| Compound | Symmetry | Method | Result | experimental value |
|---|---|---|---|---|
| B2 NdMg | - | r2SCAN+rVV10 | V/N 29 A^3/atom | volume 28.76 Å³/atom (diffraction) |
| Dy₆Ni₂Pb | Immm | DFT-r2SCAN | ratio of the second-largest to the largest principal plasma energy 0.97; fraction of incident solar radiation absorbed by a flat surface 44 %; luminous transmittance in daylight (10 nm film) 28 %; −ε′/ε″ (633 nm) 0.12; 633 nm reflectivity 54 %; 633 nm reflectivity contrast between light polarizations 13 points | - |